Computed values

According to vdW-DF-cx, tetragonal SnWO5 (space group I4mm, no. 107) (remark: without LO-TO splitting) has a highest zone-center phonon of 1018 cm⁻¹.

At the DFT-PBEsol level, tetragonal TaWC2 (space group P4/mmm, no. 123) (+1.2% biaxial strain in the (001) plane) shows a theoretical band gap of 0.00 eV.

At the DFT (LDA) level, hcp Tl (remark: without LO-TO splitting) shows a highest zone-center phonon of 94 cm⁻¹.

According to PBE+D3(BJ), rh-In2O3 (+2.25% uniaxial strain along [11-20]) has a theoretical band gap of 1.04 eV. Experiment gives unstrained In2O3 (corundum (α), R-3c) an optical gap of 3.7 eV.

At the DFT-PBE level, orthorhombic LiInOTe (space group Pmm2, no. 25) (+1.6% biaxial strain in the (001) plane, other dimensions held) shows a theoretical band gap of 0.00 eV.

According to PET-OMat-S (machine-learned potential), monoclinic Y3Sc2InN6 (space group Cm, no. 8) has a formation energy of -1.46 eV per atom.

According to DFT-PBEsol, trigonal Ga5AlN6 (space group P3m1, no. 156) has an elastic Debye temperature of 647.6 K.

According to DFT-PBE, Hf2P2S (space group P-3m1) has a lowest optical phonon at the zone centre (negative if imaginary) of 53.79 cm⁻¹.

At the DFT-PBEsol level, hexagonal SiP2O7 (space group P63/m, no. 176) (remark: without LO-TO splitting) shows a highest zone-center phonon of 1260 cm⁻¹. In experiments on SiP2O7 (cubic, Pa-3), the highest zone-centre phonon is 1234 cm⁻¹ (polycrystal, Ag mode, Raman spectroscopy).

At the DFT-PBEsol level, trigonal EuSnSb2 (space group P3m1, no. 156) shows a magnetic moment of 1.70 μB per atom.

At the PBE+D3(BJ) level, WMo3S4Se4 (space group P3m1) shows a theoretical smallest direct gap of 0.596 eV.

According to WC, rhombohedral HfZrC2 (space group R-3m, no. 166) (+2.4% biaxial strain in the (11-20) plane) has a theoretical band gap of 0.00 eV.

According to PBE+rVV10L, CsCl-type TaRu has a volume of 15.8 Å³ per atom. In the lab, it shows a volume of 16.19 Å³/atom (diffraction).

At the PBE+D3 level, CdHgBr4 (space group P-4m2) shows a volume of 33.7 Å³ per atom.

At the PBE+D3(BJ) level, Sn5S3Se7 (space group Cm) shows a shortest distance from Sn to its first shell of neighbours of 2.599 Å and a longest distance from Sn to its first shell of neighbours of 2.735 Å.

According to DFT-PBE, monoclinic Ga4AlAsPSb3 (space group Cm, no. 8) (+1.5% uniaxial strain along [001]) has a volume of 26.9 Å³ per atom.

According to hybrid DFT (HSE06), trigonal Cs2TiF6 (space group P-3m1, no. 164) has a theoretical smallest direct gap of 7.178 eV.

According to DFT-PBEsol, hexagonal MnNi3B2C2 (space group P-6m2, no. 187) (remark: doubtful: it includes the strain energy of another functional's geometry) has a formation energy of 0.24 eV per atom.

At the DFT-PBEsol level, trigonal PdCo (space group P3m1, no. 156) shows a volume of 12.7 Å³ per atom.

According to SevenNet-0 (machine-learned potential), cubic NbMo (space group Pm-3m, no. 221) (remark: without LO-TO splitting) has a highest zone-center phonon of 134 cm⁻¹.

According to DFT (LDA), zinc-blende BeSe (space group F-43m, no. 216) (remark: without LO-TO splitting) has a highest zone-center phonon of 524 cm⁻¹. Experiment gives BeSe (F-43m) a highest zone-centre phonon of 501 cm⁻¹ (film, Raman scattering).

At the DFT (r2SCAN) level, CuPt-ordered Ga2AsSb (space group R3m) (on the lattice of Al2AsSb) (remark: doubtful) shows a density of states within about 0.2 eV of the Fermi level of 0.011 states/eV per atom.

According to PBE+D3, monoclinic In7AlP7As (space group Pm, no. 6) has a volume of 25.7 Å³ per atom.

According to DFT-PBEsol, an atomically thin sheet of TaAsCl (remark: without LO-TO splitting) has a highest zone-center phonon of 311 cm⁻¹.